First-principles data

La2AgAl7 in P-4m2, Zn substituting for Al (site 2 of 5), 1 in 28; r²SCAN; DOS within ~0.4 eV of EF 0.297 states/eV per atom
C15 ZrCo2 in Fd-3m, neutral Zr vacancy, 24-atom cell; r²SCAN; average outward breathing displacement of the defect's nearest neighbours -0.059 Å; largest displacement of a host atom 0.466 Å
IrRuLa2P2O2 in P-4m2, no. 115, neutral P-on-Ir antisite, 32-site supercell; HSEsol; DOS within ~0.4 eV of EF 0.127 states/eV per atom
Sn3GeCSi7 in Cm, no. 8; r²SCAN (remark: doubtful: it includes the strain energy of another functional's geometry); excess enthalpy over a mechanical mixture of Cm Sn3Ge2Si7 and Cm Sn3C2Si7 57.32 meV per atom
ZnHgCdS3(100) surface in P2_1, no. 4, 18.1-Å-thick slab; GGA-PBEsol; computed E_gap 1.17 eV
copper aluminum ditelluride in Pm, no. 6, 2D form, layer count 3; r2SCAN+D3(BJ); mean distance to the closest neighbouring atom 2.631 Å; vertical distance between the top and bottom atoms 15.98 Å; average interlayer distance d 6.293 Å
GaAgSSe in I2_12_12_1, no. 24, Cd-on-Ag substitution, 1-in-10 replacement; r²SCAN; computed largest eigenvalue gap in the neighborhood of the Fermi level 1.074 eV; computed E_LUMO − E_HOMO 0.000 eV [experiment: GaAgSSe (alloy, I-42d): band gap 2.33 eV (nanostructure, UV-vis absorption edge extrapolation)]
SrIr2Si2 in I4/mmm, neutral N interstitial, 25-atom cell, from the pure elements; mBEEF (remark: doubtful: it includes the strain energy of another functional's geometry); E_f -1.87 eV
Hf2NiAsP in P63/mmc, (10-10) surface, 13.0 Å film; r²SCAN; mean distance to the closest neighbouring atom 2.441 Å; separation of the film's two opposite outermost atomic planes 11.64 Å; shortest interatomic distance 2.103 Å
AgPd4La2Si3 in P-4m2, no. 115, Au-on-Pd substitution (site 2 of 3), 1-in-16 replacement; r2SCAN+SOC (remark: doubtful: it includes the strain energy of another functional's geometry); substitution energy E_sub 0.49 eV
NbV2 in Fd-3m, W substituting for Nb, 1 in 8; MS-B86bl (remark: doubtful: it includes the strain energy of another functional's geometry); substitution energy E_sub -0.06 eV
Mn4PAs3 in Pm, no. 6, Fe-on-Mn substitution (site 2 of 4), 1-in-16 replacement; GGA-PBEsol; length of lattice vector a 5.330 Å; length of lattice vector b 3.291 Å; lattice constant c 5.917 Å; avg. dopant–NN distance (10 neighbors) 2.532 Å; relative change in volume per atom -0.358 %
Ga5P2Sb3(100) surface in Imm2, no. 44, 6.2-Å-thick slab; HSE; mean distance to the closest neighbouring atom 2.446 Å; separation of the film's two opposite outermost atomic planes 4.822 Å; shortest interatomic distance 2.329 Å
InCu3 in I4/mmm, no. 139; r²SCAN; length of lattice vector a 3.845 Å; lattice constant c 7.478 Å
ZnPd4Y2Si3 in P-4m2, no. 115, Ag-on-Zn substitution, 1-in-4 replacement; LDA; DOS within ~0.4 eV of EF 0.570 states/eV per atom
In2AsSb in C2/m, (010) surface, 10.1 Å film; PET-OMAD-S (machine-learned potential); surface energy σ 0.50 J m⁻²
Li3Hg2In3SeS7 in P1; HSE; Voigt–Reuss–Hill shear modulus 17.76 GPa; polycrystalline Young's modulus (Hill) 46.85 GPa; excess enthalpy over a mechanical mixture of P-4 Li3Hg2In3Se8 and P-4 Li3Hg2In3S8 4.939 meV per atom; ν (Hill average) 0.319; vL (polycrystal) 3.799 km s⁻¹; S-wave velocity of the polycrystalline material 1.959 km s⁻¹
Ag2SiSe3 in Cmc21, (100) surface, 18.0 Å film; HLE16; IP 6.92 eV
TiWRu3Co3 in P-4m2, neutral Co vacancy (next to 2 Co, 6 Ru, 2 Ti and 2 W), 32-atom cell, from the pure elements; GGA-PBEsol; E_f 2.41 eV
AlZr3C2 MAX phase in P6_3/mmc, no. 194, Cr-on-Al substitution, 1-in-6 replacement; HSE; DOS within ~0.4 eV of EF 0.264 states/eV per atom; spin polarisation near the Fermi level -7.07 %; net spin magnetization integrated over the cell 4.915 μ_B; largest on-site spin moment 4.409 μ_B
Sc2InN in Cmcm; r2SCAN+D3(BJ)-ATM; V/N 16.7 Å³/atom
Bi2CuK4Cs in R-3m, no. 166; BEEF-vdW; V/N 42.4 Å³/atom
SnPbSSe(010) surface in P2_1/m, no. 11, 6.3-Å-thick slab; GGA-PBEsol; IP 4.26 eV
Hf2V3Co in R-3m, neutral B interstitial, 24-atom cell, from the pure elements; r²SCAN; E_f 0.30 eV
ZrTi2Nb2N5 in I4mm; GGA-PBEsol; DOS within ~0.2 eV of EF 0.396 states/eV per atom; Voigt–Reuss–Hill shear modulus 160.5 GPa; polycrystalline Young's modulus (Hill) 408.4 GPa; elastic stiffness constant C11 515.9 GPa; elastic stiffness constant C12 271.0 GPa; elastic stiffness constant C13 137.7 GPa
IrTiSi in Pnma, no. 62; r2SCAN+D3(BJ) (remark: doubtful: it includes the strain energy of another functional's geometry); formation energy per atom -1.10 eV/atom
Al3YO6(001) surface in C2/c, no. 15, 10.2-Å-thick slab; HSE; computed direct band gap 5.302 eV
CuScSe2 in P3m1, no. 156; HSE; V/N 21.2 Å³/atom
Co3V in Pm-3m, no. 221; TASK; DOS within ~0.4 eV of EF 0.856 states/eV per atom
Ti2HfSi2(101) surface in P4/mbm, no. 127, 7.5-Å-thick slab; GGA-PBEsol; E_vac − EF 3.81 eV
Rh3MgB in C2, no. 5; r2SCAN+SOC; DOS within ~0.4 eV of EF 0.627 states/eV per atom
ZrIn2I6 in R-3, no. 148, 2D form, layer count 4; HISS; CBM depth below vacuum 3.96 eV